Computed values

At the MACE-MPA-0+D3(BJ) (machine-learned potential) level, BiNbCl8 (space group P2) shows an average volume per atom of 28.8 Å³ per atom.
According to HSE06, rocksalt SnTe (001) (space group Fm-3m) (t_film = 15.7 Å) has a calculated direct band gap of 0.507 eV. Experimentally, bulk SnTe (Fm-3m) has a band gap of 0.18 eV.
At the HSE03 level, MoSnSi (0001) (space group P3212) (t_film = 7.0 Å) shows a calculated Eg of 0.00 eV.
At the PBE level, In(Zn) (site 5 of 6) in Zn6S5Te (space group Cm) (1/12 substitution) (remark: doubtful: the moment doesn't fit the electron count, so bands are partly filled on this k-mesh) shows a calculated maximum bandgap in the neighbourhood of the Fermi energy of 0.217 eV and a calculated E_gap (HOMO-LUMO) of 0.000 eV.
At the r2SCAN level, Mg2Sn2As3 (11-20) (space group R3m) (t_film = 8.1 Å) (remark: doubtful: it includes the strain energy of another functional's geometry) shows a γ_surf of 0.34 J m⁻².
At the r2SCAN level, Al(Ni) in NiCu2 (space group Fm-3m) (1/8 substitution) shows a ΔE_sub of -0.78 eV.
At the PBE level, TaNbO5 (010) (space group P21/m) (t_film = 7.7 Å) shows a γ_surf of 0.59 J m⁻².
At the r2SCAN+rVV10 level, Fe(Ga) in GaAs (1/16 substitution) shows a calculated maximum bandgap in the neighbourhood of the Fermi energy of 0.391 eV and a calculated E_gap (HOMO-LUMO) of 0.391 eV. In the lab, undoped GaAs (zincblende, F-43m) shows a band gap of 1.42 eV (297 K, earlier measurement quoted from literature).
According to optB86b-vdW, CoCuAl (110) (space group F-43m) (t_film = 7.7 Å) (remark: doubtful: it includes the strain energy of another functional's geometry) has a γ_surf of 1.00 J m⁻².
At the RPBE level, MgSnAs2 (space group R3m) (remark: doubtful) shows an electronic density of states near the Fermi level (within about 0.2 eV) of 0.081 states/eV per atom.
At the PBEsol level, the (110) surface of rock-salt ScBi (space group Fm-3m) (14.7 Å film) shows a vacuum work function of 4.12 eV.
According to PET-OMAD-S+D3(BJ) (machine-learned potential), V(Se)⁰ (site 2 of 5) in Bi6TeSe5 (space group P3m1) (36-atom simulation cell, with respect to the elemental phases) has a formation energy E_f of 1.62 eV.
At the optB88-vdW level, ordered Sn0.25Si0.25Ge0.5O2 (space group Immm) shows an orientationally averaged effective hole mass (harmonic average) of 1.385 m₀ and an enthalpy of mixing ΔH_mix from the Cmmm end members SnGeO4 and SiGeO4 of 37.66 meV per atom.
At the MACE-MPA-0 (machine-learned potential) level, Mg2CdO3 (space group Immm) shows an average volume per atom of 11.1 Å³ per atom.
At the revTPSS level, a 2D form of Sn2GeSe6 (space group C2/m) (layer count 1) shows an ionization potential (IP) of 5.89 eV.
According to RPBE, a (10-10)-oriented slab of Sr (t ≈ 7 Å, outermost Sr atoms replaced with Ca) (remark: doubtful) has an electronic density of states near the Fermi level (within about 0.2 eV) of 1.217 states/eV per atom.
According to r2SCAN+rVV10, a vanadium-for-Mo substitution in ordered W0.5Mo0.5S0.5Se1.5 (space group Pmn21) (1/4 substitution) (remark: doubtful: it includes the strain energy of another functional's geometry) has a ΔE_sub of 0.02 eV.
According to HSE06@PBE, Cd(Li) in LiF (space group I4/mmm) (biaxial ε∥ = +0.5% on (001), doping level 1/16) has a calculated maximum bandgap in the neighbourhood of the Fermi energy of 5.544 eV, a calculated E_gap (HOMO-LUMO) of 1.173 eV, a net spin magnetic moment per cell of 1 μ_B and a largest local spin magnetic moment μ_spin of 0.248 μ_B. As measured, undoped LiF (Fm-3m) has a band gap of 14.2 eV (bulk).
According to PBEsol, ThCo2Si2 (100) (space group I4/mmm) (t_film = 8.0 Å) has a γ_surf of 1.95 J m⁻².
At the optB86b-vdW level, InBP2 (space group R3m) (remark: doubtful: the gap is so narrow that the bands may be crossed or inverted) shows a calculated Eg of 0.04 eV.
At the optB88-vdW level, Sb(Se) in SnGe2SeTe2 (space group P3m1) (1/4 substitution) (remark: doubtful: it includes the strain energy of another functional's geometry) shows a ΔE_sub of 1.36 eV.
According to PBE+D3(BJ), Nb3MoS8 (space group Cm) has a mean interlayer d-spacing of 5.866 Å.
At the LDA level, a neutral Se vacancy in Mn2SSe (space group R-3m) (28-atom cell, from the pure elements) (remark: doubtful: it includes the strain energy of another functional's geometry) shows a formation energy E_f of 3.57 eV.
At the PBEsol level, ordered Al0.5In0.5P0.25As0.75 (space group Pmm2) shows an enthalpy of mixing ΔH_mix from the Pmm2 end members In4PAs3 and Al4PAs3 of 10.42 meV per atom.
At the r2SCAN level, CaPd2Ge2 (space group I4/mmm) shows an electronic density of states near the Fermi level (within about 0.2 eV) of 0.515 states/eV per atom.
At the PET-OMAD-S (machine-learned potential) level, Ag (001) (t_film = 12.0 Å) shows a γ_surf of 1.16 J m⁻². In the lab, Ag (Fm-3m) shows a mean surface energy of 1.12 J/m² (solid at melting point).
At the PBEsol level, In2Si2O7 (110) (space group C2/m) (t_film = 10.4 Å) shows a γ_surf of 0.93 J m⁻².
At the PET-OMAD-S (machine-learned potential) level, ordered Si0.5Sn0.5 (space group P-6m2) shows an average volume per atom of 26.8 Å³ per atom.
According to r2SCAN, a (100)-oriented slab of MnP (t ≈ 10 Å, outermost P atoms replaced with B) has a magnetic moment of 1.00 Bohr magnetons per atom.
According to PET-MAD-S 1.6 (machine-learned potential), Si5C7 (space group P1) has an enthalpy of formation of 0.80 eV/atom.
According to r2SCAN+D3(BJ)-ATM, ordered CuGa0.5Al0.5O2 (space group P-3m1) has an enthalpy of formation of -1.90 eV/atom.
At the r2SCAN+D3(BJ) level, Se(Sn)⁰ in ordered Sn0.5Ge0.5S0.5Se1.5 (space group P3m1) (24-atom simulation cell, with respect to the elemental phases) (remark: doubtful: it includes the strain energy of another functional's geometry) shows a formation energy E_f of 1.83 eV.